CdInTlGeSe₄ [#23] | B3LYP+SOC | calculated band gap 1.18 eV
Mo₃NbHf₂ [#166], +1% (0001) biaxial strain | HSE06 hybrid DFT | calculated band gap 0.00 eV
Kr [#194] | DFT-LDA | calculated band gap 6.84 eV [measured: Kr (Fm-3m): band gap = 11.59 eV]
BiTl₂IrO₈ [#65] | r2SCAN meta-GGA | calculated band gap 0.00 eV
C₁₀H₄Bi₂S₂ [#14], -1% (001) biaxial strain | r2SCAN+D3(BJ)+SOC | calculated band gap 0.00 eV
Pt2AgCu3 [P4/mmm] | DFT (PBEsol) | calculated band gap 0.00 eV
Tl2SbBi [P-4m2] | HSE06 hybrid DFT | calculated band gap 0.00 eV
BiO2 [C2/c] | M06-HF | calculated band gap 7.86 eV [measured: optical gap = 2.0 eV (at an unstated temperature)]
double perovskite TaAlSr₂O₆ [#225] | mBJ | calculated band gap 4.87 eV
Ru₄YSi₆ [#121] | AM05 | calculated band gap 0.00 eV
SrCuSF [P4/nmm] | PBEsol+D3(BJ) | calculated band gap 1.80 eV [measured: band gap = 3.1 eV]
Al₅AgTi₄ [#123], uniaxial strain ε = +1.6% along [001] | HSE06 hybrid DFT | calculated band gap 0.00 eV
CrB-type VB [Cmcm] | optB88-vdW | calculated band gap 0.00 eV [measured: band gap = 0 eV (metallic, no gap)]
Ca₂N₂S [#15], at 8 gigapascals | DFT (PBEsol) | calculated band gap 0.00 eV
CaLiGa3 [I-4m2], -4.5% uniaxial strain along [100], other dimensions held | DFT-LDA | calculated band gap 0.00 eV
C₁₄H₄Te₁₂ [#2] | HSE06+D3(BJ) | calculated band gap 0.65 eV
Ga₅InAg [#123] | HSEsol+SOC | calculated band gap 0.00 eV
C₁₈H₈N₄O₂ [#12] | HSE06+D3(BJ) | calculated band gap 2.81 eV
AlGaMgS₃Se [#9] | r2SCAN0 | calculated band gap 3.37 eV
Hg₂SSe [#156] | DFT (PBEsol) | calculated band gap 0.00 eV
PtZr₂HfSe₈ [#12] | rev-vdW-DF2 | calculated band gap 0.15 eV
Al₄Ru₅Nb [#123], at 5 gigapascals | DFT-LDA | calculated band gap 0.00 eV
C₁₀H₄N₂S₂ [#2] | DD-r2SCANH | calculated band gap 3.34 eV
Cr₅V₃ [#123], +2% (110) biaxial strain | r2SCAN meta-GGA | calculated band gap 0.00 eV